DFT results

C4H5NO3 [P212121], pressurized to 2 GPa
functional: r2SCAN+rVV10
calculated lowest direct bandgap: 4.518 eV

body-centered cubic Sr, biaxially strained by -1.5% in the (111) plane
functional: r2SCAN+rVV10
atomic volume: 53 Å^3/atom
measured: unstrained Sr (Fm-3m): volume = 56.32 Å³/atom (diffraction)